{"formula": "Hf4 S6 Se4 Ti1", "sg": "P3m1, #156", "case": "-1% [1-100] uniaxial strain", "xc": "r2SCAN+D3(BJ)", "mean atomic volume [Å³ per atom]": 22.7}
{"formula": "Cu4 Zn5", "sg": "I4/mmm, #139", "case": "pressure: 4 GPa", "xc": "HSEsol", "mean atomic volume [Å³ per atom]": 12.3}
{"formula": "K3RbS2", "sg": "P-4m2", "case": "at 0.5 GPa", "xc": "LAK", "mean atomic volume [Å³ per atom]": 34.2}
{"formula": "Cl4 K2 O2 Os1", "sg": "I4/mmm, #139", "xc": "LDA", "mean atomic volume [Å³ per atom]": 20.8, "experimental value": "volume 23.76 Å³/atom (diffraction)"}
{"formula": "Hg1 Mg1 O2", "sg": "R-3m, #166", "case": "pressure: 12 GPa", "xc": "r²SCAN", "mean atomic volume [Å³ per atom]": 12.1}
{"formula": "As1 Cu1 Rh1", "sg": "F-43m, #216", "xc": "r²SCAN", "mean atomic volume [Å³ per atom]": 15.3}
{"formula": "Co5 Zr1", "sg": "F-43m, #216", "xc": "LDA", "mean atomic volume [Å³ per atom]": 11.7}
{"formula": "barium gallate (BaGa₂O₄)", "sg": "P2₁, #4", "xc": "SevenNet-0+D3(BJ) (machine-learned potential)", "mean atomic volume [Å³ per atom]": 16.0}
{"formula": "Au1 Si2 Ti1", "sg": "P4/mmm, #123", "xc": "HSE06", "mean atomic volume [Å³ per atom]": 14.9}
{"formula": "FeMnO3", "sg": "R-3", "xc": "HSE06", "mean atomic volume [Å³ per atom]": 10.0}
{"formula": "chalcopyrite BeSnAs2", "sg": "I-42d", "xc": "PET-OMAD-S (machine-learned potential)", "mean atomic volume [Å³ per atom]": 21.9}
{"formula": "CsGeBr3", "sg": "Pnma", "xc": "GGA-PBEsol", "mean atomic volume [Å³ per atom]": 33.0}
{"formula": "iron monophosphide (FeP)", "sg": "I4₁md, #109", "xc": "HSEsol", "remark": "doubtful", "mean atomic volume [Å³ per atom]": 11.6, "experimental value": "FeP (Pna21): volume 11.65 Å³/atom (diffraction)"}
{"formula": "Ge1 Si1", "sg": "P-4m2, #115", "case": "+1% [100] uniaxial strain", "xc": "r²SCAN", "mean atomic volume [Å³ per atom]": 21.5}
{"formula": "In1 W1 Zr2", "sg": "P4/mmm, #123", "xc": "r²SCAN", "mean atomic volume [Å³ per atom]": 20.5}
{"formula": "iron dicarbide (FeC₂)", "sg": "Pmmn, #59", "xc": "GGA-PBEsol", "mean atomic volume [Å³ per atom]": 7.3}